compound  space group  case  functional  remark  result  expt.
alpha-gallium monotelluride  -  r2SCAN+rVV10 optimized structure  evGW0  -  calculated band gap Eg 2.03 eV  band gap = 1.8 eV (layered, 0 K)
cubic copper(II) aluminate  No. 227  -  optB86b-vdW  -  unit-cell edge length a 8.120 Å  a = 8.086 Å (partly inverse spinel, inversion parameter 0.20)
tetragonal Nb5Ga3  No. 140  -  OFR2  -  volume 16.6 Å³/atom  volume = 16.78 Å³/atom (diffraction)
C15 HfCo2  -  -  vdW-DF-cx  -  volume 13.0 Å³/atom  volume = 13.68 Å³/atom (diffraction)
tetragonal NaInTe2  No. 140  -  HSE06 hybrid DFT  -  calculated band gap Eg 1.41 eV  -
hexagonal lanthanum oxysulphide  -  -  MS2  -  ΔEf -3.29 eV atom⁻¹  formation enthalpy = -1724 kJ/mol (powder, average of compiled experimental values)
h-yttrium manganate  No. 185  lattice parameters and atomic positions from r2SCAN+U  B3LYP  -  calculated band gap Eg 2.89 eV  optical gap = 1.28 eV (hexagonal, single crystal, 298 K, absorption edge)
triclinic Tl4Nb2S11  No. 2  r2SCAN+rVV10 optimized structure  HSE06 with spin-orbit coupling  -  calculated band gap Eg 1.80 eV  -
LaCoGe3  I4mm  -  PBE0  -  unit-cell edge length a 4.317 Å; c 9.808 Å  a = 4.351, c = 9.872 Å (tetragonal BaNiSn3 type, 300 K, powder X-ray diffraction)
monoclinic Bi2CdS4  No. 12  -  DFT-LDA  -  calculated band gap Eg 1.11 eV  -
monoclinic magnesium gallium sulfide  No. 15  -  B3LYP  -  clamped-ion dielectric permittivity ε(∞) 4.92  -
h-holmium manganite  -  -  HSE06+D3  4f levels left out  calculated lowest direct bandgap 2.71 eV  optical gap = 1.35 eV (powder, absorption edge)
K3Nb2AsSe11  Cc  -  optB88-vdW  -  ΔEf -0.77 eV atom⁻¹  -
stibnite diantimony trisulfide  No. 62  -  DFT-LDA  -  bulk modulus K 38 GPa  bulk modulus = 27.2 GPa (300 K, synchrotron powder XRD)
chalcostibite copper antimony disulphide  No. 62  -  HSE06+D3  without LO-TO splitting  highest Γ-point phonon frequency 372 cm-1  CuSbS2 (orthorhombic chalcostibite, Pnma): highest zone-centre phonon = 332 cm⁻¹ (film, Raman spectroscopy)
bytízite (Cu3SbSe3)  -  -  DFT (PBEsol)  -  volume 20.0 Å³/atom  volume = 20.70 Å³/atom (diffraction)